At the HSE12 level, Sr₂SbCl in R-3m shows a volume of 35 Å3/atom.

At the LDA level, Mg₂SrF₆ in P-31m shows a hole effective mass mh* harmonically averaged over directions of 5.127 m_e, an isotropic shear modulus μ (Hill approximation) of 34.12 GPa, a modulus of elasticity (Hill average) of 89.65 GPa, a C11 of 132.7 GPa and a C12 of 64.14 GPa.

According to r2SCAN, B₄P₃Sb in P3m1 (-0.5% uniaxial deformation along [1-100]) has a volume of 13 Å3/atom.

According to r2SCAN, Pt₃Mn₆WMo₂ in C2/m (remark: doubtful) has a calculated energy gap of 0.0 eV.

According to HSE06, TiAg₂BeSe₄ in I-4 (under an applied pressure of 1 GPa) has a lowest ω_opt(Γ) (< 0 if imaginary) of 32.03 1/cm.

According to HISS+SOC, InZnScLu in I4/mmm (-1.5% (110) biaxial strain) has an electronic DOS in a window of about ±0.2 eV centered on the Fermi energy of 0.471 states/eV per atom, an elastic strain energy of 1.684 meV atom⁻¹ and an average in-plane stress (tensile positive) of -1.023 GPa.

According to r2SCAN, AlAgHg₂Te₄ in I-42m has a mass per unit volume of 6.572 g/cm³, a mean distance to the closest neighbouring atom of 2.711 Å, a unit-cell edge length a of 6.470 Å, a unit cell dimension c of 12.63 Å and a mean bond length between the Hg site and its 4 nearest neighbours of 2.845 Å.

According to PET-OMat-S (machine-learned potential), GaPdNb₆ in Pm-3 has a lowest ω_opt(Γ) (< 0 if imaginary) of 86.43 1/cm.

According to PET-OMat-S (machine-learned potential), PtBa₄ in P2/m has a volume of 55 Å3/atom.

According to r2SCAN, Zn₂Be₂MgSe₅ in R3m has a ΔEf of -0.9 eV/atom.

At the PET-OMAD-S (machine-learned potential) level, Sn2Ge7Si in Imm2 shows a bulk modulus B0 of 59 GPa.

At the PBEsol level, wurtzite ZnO in P63mc (+2% uniaxial strain along [11-20]) shows a lowest ω_opt(Γ) (< 0 if imaginary) of 88.27 1/cm, an average lattice thermal conductivity at room temperature of 45.08 W/(m·K), a lattice thermal conductivity κ⊥ (normal to c) at room temperature of 43.84 W/(m·K), a phonon thermal conductivity along the c-axis at room temperature of 47.56 W/(m·K) and a Tr(κL)/3 at room temperature with zero isotopic mass variance of 49.62 W/(m·K). When unstrained ZnO (P63mc) is measured, the thermal conductivity is 42 W/(m K) (in the basal plane, 295 K, time-domain thermoreflectance) and the thermal conductivity is 54 W/(m K) (single crystal, along c, 300 K). When unstrained ZnO (wurtzite, P63mc) is measured, the thermal conductivity is 60 W/(m K) (300 K).

At the r2SCAN level, SnCu₂Au₂Sb in I4mm shows a volume of 18 Å3/atom.

At the HSE06+D3(BJ) level, Nb3Te2 in I4/mmm (-2% biaxial strain in the (001) plane) shows a calculated energy gap of 0.0 eV.

According to PET-OMAD-S (machine-learned potential), Li3Ag in Cmmm has a volume of 16 Å3/atom.

At the HSE06 level, ZnIr₂Cr in Cmmm shows a volume of 13 Å3/atom.

According to PBEsol, Cd6HfO8 in Fm-3m has a polycrystalline longitudinal sound velocity of 4.805 km/s, a vt (polycrystal) of 2.342 km/s and a Debye temperature from elastic constants of 327.8 K.

At the HSE06 level, Cu2SnSb in R-3m shows a lowest ω_opt(Γ) (< 0 if imaginary) of 75.08 1/cm.

According to PET-MAD-S 1.6+D3(BJ) (machine-learned potential), RbSnAlF6 in P1 (remark: doubtful) has a volume of 15 Å3/atom.

At the PBEsol level, LaBaTe₂ in R-3m shows a C13 of 37.49 GPa, a C33 of 63.41 GPa, a C44 of 39.76 GPa, an orientationally averaged unscreened plasma frequency of 3.627 eV, a Drude plasma frequency for light polarized in the basal plane of 3.653 eV and a c-axis Drude plasma frequency of 3.573 eV.

At the HSE06 level, AgNa₂Br₃ in Immm (in the unit cell of Na₂AgCl₃) shows a calculated energy gap of 3.7 eV.

According to HSE06, NiPt₂Ru₃ in P4/mmm (+1.5% (100) biaxial strain) has an electronic DOS in a window of about ±0.2 eV centered on the Fermi energy of 0.909 states/eV per atom, an elastic strain energy of 9.606 meV atom⁻¹ and an average in-plane stress (tensile positive) of 7.183 GPa.

According to LDA, PdSiS₃ in C2/m (uniaxial ε_[010] = -2.25%, ε⊥ = 0) has an elastic strain energy of 4.854 meV atom⁻¹ and a uniaxial stress (tension positive) of -3.648 GPa.

According to HSE06+D3(BJ), TiZr₂S₃H₃Br₃ in Cm (remark: without LO-TO splitting) has a highest-frequency Γ mode without LO–TO splitting of 1406 1/cm.